First-principles data

With DFT-r2SCAN, we obtain for SiO2 (P6422) (-1% uniaxial strain along [11-20]) a strain-induced change in total energy of 0.662 meV atom⁻¹ and a uniaxial stress σ (positive in tension) of -1.319 GPa.
Calculations on Sr4Al2PN (Amm2) with DFT-PBE yield an average DOS within approximately ±0.2 eV of the Fermi level of 0.468 states/eV per atom.
Calculations on EuTe (Fm-3m) with DFT-PBEsol (remark: doubtful) yield an average DOS within approximately ±0.2 eV of the Fermi level of 0.732 states/eV per atom and a spin polarization near E$_{F}$ of 83.18 %.
Calculations on rhombohedral CdHgSTe (R3m) ((10$\bar{1}$0) biaxial strain, ε = -1.5%) with DFT-PBEsol yield a lattice parameter along the a axis of 4.397 Å, a c-axis lattice parameter of 21.14 Å, a ρ of 6.761 g cm⁻³, a mean nearest-neighbor separation of 2.600 Å, a d$_{min}$(Te–first shell) of 2.745 Å and a longest Te bond length in the first coordination shell of 2.793 Å.
Calculations on hexagonal intermetallic Mg$_{2}$PtLi (P6$_{3}$/mmc) (constrained to the Mg$_{2}$PtPb lattice) with DFT-PBEsol yield a mean nearest-neighbor separation of 2.753 Å and an average distance from the Li site to its 3 nearest neighbors of 2.728 Å.
With revPBE, we obtain for orthorhombic TiSiO$_{4}$ (Cmmm) a hole effective mass m$_{h}$* harmonically averaged over directions of 1.817 m_0.
Calculations on Zr2Si3C5 (R3m) with PET-OMat-S (machine-learned potential) yield a volume of 12.8 Å^3/atom.
With MACE-MPA-0+D3(BJ) (machine-learned potential), we obtain for monoclinic AlIn$_{3}$Sb$_{2}$As$_{2}$ (C2) (under biaxial strain of +1.6% in the (100) plane, other dimensions fixed) a strain-induced change in total energy of 5.183 meV atom⁻¹ and an average of the two in-plane principal stresses (tension taken as positive) of 1.671 GPa.
With LAK, we obtain for cubic PbTiO3 (Pm-3m) a formation energy of -2.65 eV/atom. As measured, PbTiO3 (macedonite, P4mm) has a formation enthalpy of -1198.7 kJ/mol (298.15 K).
With DFT-PBE, we obtain for trigonal mercury zinc telluride HgZnTe$_{2}$ (P3m1) a volume of 33.2 Å^3/atom.
With DFT-PBE, we obtain for Mg2ZnO3 (P-3m1) (+2% uniaxial strain along [0001]) a hole effective mass m$_{h}$* harmonically averaged over directions of 1.076 m_0, a strain-induced change in total energy of 3.300 meV atom⁻¹ and a uniaxial stress σ (positive in tension) of 5.673 GPa.
With DFT-PBE, we obtain for tetragonal intermetallic Ti$_{2}$TaNbRu$_{4}$ (P4/mmm) ((001) biaxial strain, ε = +0.8%) a volume of 15.4 Å^3/atom.
Calculations on orthorhombic SiGe (Ama2) (ε = +2% along [010], all other strain components zero) with Tersoff (force field) (remark: without LO-TO splitting) yield a highest Γ-point phonon frequency of 483 cm^-1. Measurements on Si0.5Ge0.5 (diamond-type random alloy, Fd-3m) find a highest zone-centre phonon of 490 cm⁻¹ (film, 300 K, Raman scattering).
Calculations on hexagonal intermetallic MoWCo$_{4}$ (P$\bar{6}$m2) with PET-OMat-S (machine-learned potential) yield a c$_{44}$ of 92.74 GPa, a Poisson's ratio (Hill) of 0.284, a longitudinal wave speed c$_{L}$ in a polycrystal of 5.462 km/s, a speed of sound (shear waves, polycrystal) of 2.999 km/s and a Debye temperature from elastic constants of 434.6 K.
With DFT-PBE, we obtain for a sheet of CdHgBr4 (+3.2% uniaxial strain in its plane, at right angles to a shortest lattice vector) an electron effective mass m* of 0.48 m_0.
Calculations on monoclinic Pt$_{3}$CoGeSi$_{3}$ (Pm) ((010) biaxial strain, ε = -1%) with SevenNet-0 (machine-learned potential) yield a volume of 14.8 Å^3/atom.
With DFT-PBEsol, we obtain for B1 PbSe (at a pressure of 1.5 GPa) a volume of 27.7 Å^3/atom. Experiment gives PbSe (Fm-3m) at ambient pressure a volume of 28.67 Å³/atom (298 K, diffraction).
Calculations on rhombohedral Ge$_{3}$Si$_{7}$ (R3m) with Tersoff (force field) yield a c$_{44}$ of 47.81 GPa, a Poisson's ratio (Hill) of 0.252, a Vickers hardness (empirical model) of 8.130 GPa, a longitudinal wave speed c$_{L}$ in a polycrystal of 7.001 km/s, a speed of sound (shear waves, polycrystal) of 4.031 km/s and a Debye temperature from elastic constants of 484.8 K.
Calculations on trigonal magnesium cadmium tin sulfide MgCd$_{2}$SnS$_{4}$ (P3m1) with DFT-PBEsol yield a volume of 26.0 Å^3/atom.
With SevenNet-0 (machine-learned potential), we obtain for Mg3CdO4 (P2/m) a volume of 10.8 Å^3/atom.
With PBE+D3, we obtain for rhombohedral Sb$_{3}$AsSe$_{3}$ (R3m) (remark: doubtful) an electron effective mass m* of 0.76 m_0.
With PBE+D3(BJ), we obtain for WMoO4 (Cm) (at 4 GPa) (remark: doubtful) an electron effective mass m* of 0.65 m_0.
Calculations on hexagonal silver chromium oxide Ag$_{8}$CrO$_{6}$ (P6$_{3}$cm) with PBE+U yield a largest single-site spin moment (m$_{max}$) of 1.910 Bohr magnetons.
Calculations on trigonal potassium silver chromium oxide K$_{3}$AgCr$_{2}$O$_{8}$ (P$\bar{3}$m1) with DFT-PBE (remark: doubtful) yield an electron effective mass m* of 3.05 m_0.